Calculated properties

Within PET-OMat-S (machine-learned potential), Y4ScAl5 in P4/mmm, tetragonal is found to have a Voigt–Reuss–Hill shear modulus of 34.49 GPa, a VRH-averaged elastic modulus E of 88.17 GPa, a single-crystal elastic constant C11 of 81.67 GPa, a single-crystal elastic constant C12 of 59.10 GPa, a single-crystal elastic constant C13 of 58.65 GPa and a single-crystal elastic constant C33 of 80.26 GPa.
BaGa2O4 in C2 was studied in SevenNet-0 (machine-learned potential), where its Voigt–Reuss–Hill shear modulus equals 31.41 GPa, its VRH-averaged elastic modulus E equals 81.39 GPa, its maximum phonon frequency at Γ (simulation cell) equals 733.7 cm⁻¹, its isotropic Poisson ratio (VRH) equals 0.295, its polycrystalline longitudinal sound velocity equals 4.690 km/s and its vt (polycrystal) equals 2.527 km/s.
Within MACE-MPA-0 (machine-learned potential), Sc5InN6 in P2/m, monoclinic is found to have a Voigt–Reuss–Hill shear modulus of 139.2 GPa, a VRH-averaged elastic modulus E of 334.8 GPa, an isotropic Poisson ratio (VRH) of 0.203, a polycrystalline longitudinal sound velocity of 8.629 km/s, a vt (polycrystal) of 5.269 km/s and a θD^el of 763.3 K.
Within PET-MAD-S 1.6 (machine-learned potential), In3Ga3As4Bi2 in P3m1 is found to have a Voigt–Reuss–Hill shear modulus of 24.90 GPa, a VRH-averaged elastic modulus E of 64.10 GPa, a single-crystal elastic constant C11 of 84.62 GPa, a single-crystal elastic constant C12 of 33.13 GPa, a single-crystal elastic constant C13 of 29.41 GPa and a single-crystal elastic constant C33 of 99.08 GPa.
Within PET-OMat-S (machine-learned potential), V2N in Pnnm is found to have a Voigt–Reuss–Hill shear modulus of 136.9 GPa, a VRH-averaged elastic modulus E of 346.6 GPa, an isotropic Poisson ratio (VRH) of 0.266, a polycrystalline longitudinal sound velocity of 8.398 km/s, a vt (polycrystal) of 4.740 km/s and a θD^el of 716.2 K.
Ni3RhZr8 in P422, tetragonal was studied in SevenNet-l3i5 (machine-learned potential), where its Voigt–Reuss–Hill shear modulus equals 12.32 GPa, its VRH-averaged elastic modulus E equals 35.74 GPa, its maximum phonon frequency at Γ (simulation cell) equals 240.8 cm⁻¹, its enthalpy of mixing ΔH_mix from the I4/mcm end members RhZr2 and NiZr2 equals 6.160 meV atom⁻¹, its isotropic Poisson ratio (VRH) equals 0.451 and its polycrystalline longitudinal sound velocity equals 4.328 km/s.
Within PET-MAD-S 1.6 (machine-learned potential), Al3In2P4Sb in P1, triclinic is found to have a Voigt–Reuss–Hill shear modulus of 35.46 GPa, a VRH-averaged elastic modulus E of 90.28 GPa, a maximum phonon frequency at Γ (simulation cell) of 419.9 cm⁻¹, an enthalpy of mixing ΔH_mix from the I-4 end members In5P4Sb and Al5P4Sb of 6.443 meV atom⁻¹, an isotropic Poisson ratio (VRH) of 0.273 and a theoretical Vickers hardness (Hv, empirical model) of 5.354 GPa.
Within PET-OMat-S+D3(BJ) (machine-learned potential), LaSi2NbO8 in I-4, tetragonal is found to have a Voigt–Reuss–Hill shear modulus of 65.64 GPa, a VRH-averaged elastic modulus E of 177.1 GPa, a single-crystal elastic constant C11 of 337.4 GPa, a single-crystal elastic constant C12 of 173.4 GPa, a single-crystal elastic constant C13 of 134.1 GPa and a single-crystal elastic constant C33 of 239.3 GPa.
LaNi4Ag in F-43m, cubic was studied in PET-OMat-S (machine-learned potential), where its Voigt–Reuss–Hill shear modulus equals 43.45 GPa, its VRH-averaged elastic modulus E equals 116.3 GPa, its single-crystal elastic constant C11 equals 168.8 GPa, its single-crystal elastic constant C12 equals 95.49 GPa, its single-crystal elastic constant C44 equals 48.70 GPa and its isotropic Poisson ratio (VRH) equals 0.338.
Within PET-OMAD-S (machine-learned potential), LiLaPtSn in F-43m, cubic is found to have a Voigt–Reuss–Hill shear modulus of 21.86 GPa, a VRH-averaged elastic modulus E of 60.43 GPa, a single-crystal elastic constant C11 of 116.5 GPa, a single-crystal elastic constant C12 of 70.06 GPa, a single-crystal elastic constant C44 of 20.99 GPa and an isotropic Poisson ratio (VRH) of 0.382.
FeNi3B2 in Fmm2, orthorhombic was studied in PET-OMat-S (machine-learned potential) (remark: not the ground state), where its Voigt–Reuss–Hill shear modulus equals 97.19 GPa, its VRH-averaged elastic modulus E equals 257.5 GPa, its isotropic Poisson ratio (VRH) equals 0.325, its polycrystalline longitudinal sound velocity equals 6.858 km/s, its vt (polycrystal) equals 3.493 km/s and its θD^el equals 564.3 K.
In2Ga3As4P in Cm, monoclinic was studied in DFT-PBEsol, where its Voigt–Reuss–Hill shear modulus equals 36.43 GPa, its VRH-averaged elastic modulus E equals 92.12 GPa, its maximum phonon frequency at Γ (simulation cell) equals 342.7 cm⁻¹, its enthalpy of mixing ΔH_mix from the Imm2 end members Ga5As4P and In5As4P equals 15.81 meV atom⁻¹, its isotropic Poisson ratio (VRH) equals 0.264 and its theoretical Vickers hardness (Hv, empirical model) equals 5.501 GPa.
CaSb2HfO6 in R3, rhombohedral was studied in DFT-PBEsol, where its Voigt–Reuss–Hill shear modulus equals 24.26 GPa, its VRH-averaged elastic modulus E equals 58.83 GPa, its single-crystal elastic constant C11 equals 103.8 GPa, its single-crystal elastic constant C12 equals 49.75 GPa and its single-crystal elastic constant C13 equals 3.33 GPa.
Within SevenNet-0 (machine-learned potential), TiNbSn2As2 in P4mm, tetragonal is found to have a Voigt–Reuss–Hill shear modulus of 36.06 GPa, a VRH-averaged elastic modulus E of 97.70 GPa, a single-crystal elastic constant C11 of 146.6 GPa, a single-crystal elastic constant C12 of 121.2 GPa, a single-crystal elastic constant C13 of 63.57 GPa and a single-crystal elastic constant C33 of 219.6 GPa.
Within PET-MAD-S 1.6 (machine-learned potential), Zr2CAs in R3m, rhombohedral is found to have a Voigt–Reuss–Hill shear modulus of 99.42 GPa, a VRH-averaged elastic modulus E of 244.1 GPa, a single-crystal elastic constant C11 of 256.4 GPa, a single-crystal elastic constant C12 of 68.43 GPa, a single-crystal elastic constant C13 of 103.4 GPa and a single-crystal elastic constant C33 of 290.3 GPa.
LuScB2O6 in R-3, rhombohedral was studied in DFT-r2SCAN, where its Voigt–Reuss–Hill shear modulus equals 77.02 GPa, its VRH-averaged elastic modulus E equals 200.3 GPa, its maximum phonon frequency at Γ (simulation cell) equals 1229 cm⁻¹, its enthalpy of mixing ΔH_mix from the R-3c end members LuBO3 and ScBO3 equals -2.123 meV atom⁻¹, its isotropic Poisson ratio (VRH) equals 0.300 and its polycrystalline longitudinal sound velocity equals 7.171 km/s.
Within DFT-PBEsol, Ba4Ra2As3I3 in P-1 is found to have a Voigt–Reuss–Hill shear modulus of 13.91 GPa, a VRH-averaged elastic modulus E of 35.41 GPa, a maximum phonon frequency at Γ (simulation cell) of 133.2 cm⁻¹, an enthalpy of mixing ΔH_mix from the R-3m end members Ra2AsI and Ba2AsI of 2.808 meV atom⁻¹, an isotropic Poisson ratio (VRH) of 0.273 and a polycrystalline longitudinal sound velocity of 2.880 km/s.
Within DFT-PBEsol, Li8SF6 in R-3, rhombohedral is found to have a Voigt–Reuss–Hill shear modulus of 22.21 GPa, a VRH-averaged elastic modulus E of 57.47 GPa, a single-crystal elastic constant C11 of 91.86 GPa, a single-crystal elastic constant C12 of 40.70 GPa and a single-crystal elastic constant C13 of 24.43 GPa.
Within SevenNet-l3i5 (machine-learned potential), MgCdZn2O4 in I-42m, tetragonal is found to have a Voigt–Reuss–Hill shear modulus of 33.45 GPa, a VRH-averaged elastic modulus E of 91.51 GPa, a single-crystal elastic constant C11 of 140.9 GPa, a single-crystal elastic constant C12 of 106.4 GPa, a single-crystal elastic constant C13 of 103.9 GPa and a single-crystal elastic constant C33 of 131.1 GPa.
Within SevenNet-l3i5 (machine-learned potential), Hf4N2AsTe in P-6m2, hexagonal is found to have a Voigt–Reuss–Hill shear modulus of 52.94 GPa, a VRH-averaged elastic modulus E of 142.7 GPa, a single-crystal elastic constant C11 of 225.4 GPa, a single-crystal elastic constant C12 of 107.6 GPa, a single-crystal elastic constant C13 of 128.0 GPa and a single-crystal elastic constant C33 of 230.9 GPa.
Within MACE-MPA-0 (machine-learned potential), CaYAuAg in F-43m is found to have a Voigt–Reuss–Hill shear modulus of 25.00 GPa, a VRH-averaged elastic modulus E of 64.93 GPa, a single-crystal elastic constant C11 of 85.49 GPa, a single-crystal elastic constant C12 of 37.76 GPa, a single-crystal elastic constant C44 of 25.79 GPa and an isotropic Poisson ratio (VRH) of 0.298.
TaNbTiN3 in Amm2 was studied in PET-OMAD-S (machine-learned potential), where its Voigt–Reuss–Hill shear modulus equals 189.5 GPa, its VRH-averaged elastic modulus E equals 465.6 GPa, its isotropic Poisson ratio (VRH) equals 0.229, its polycrystalline longitudinal sound velocity equals 7.414 km/s, its vt (polycrystal) equals 4.397 km/s and its θD^el equals 666.9 K. In the lab, TaNbTiN3 (alloy, Fm-3m) shows a Debye temperature of 673 K (calorimetric, T^3 term of low-temperature heat capacity).
KIrSe2 in R3m was studied in SevenNet-l3i5 (machine-learned potential), where its Voigt–Reuss–Hill shear modulus equals 24.13 GPa, its VRH-averaged elastic modulus E equals 63.71 GPa, its single-crystal elastic constant C11 equals 98.26 GPa, its single-crystal elastic constant C12 equals 41.23 GPa, its single-crystal elastic constant C13 equals 40.07 GPa and its single-crystal elastic constant C33 equals 92.18 GPa.
Within PET-OMat-S (machine-learned potential), TaB3 in C2/m is found to have a Voigt–Reuss–Hill shear modulus of 177.2 GPa, a VRH-averaged elastic modulus E of 415.9 GPa, an isotropic Poisson ratio (VRH) of 0.174, a polycrystalline longitudinal sound velocity of 7.063 km/s, a vt (polycrystal) of 4.439 km/s and a θD^el of 678.7 K.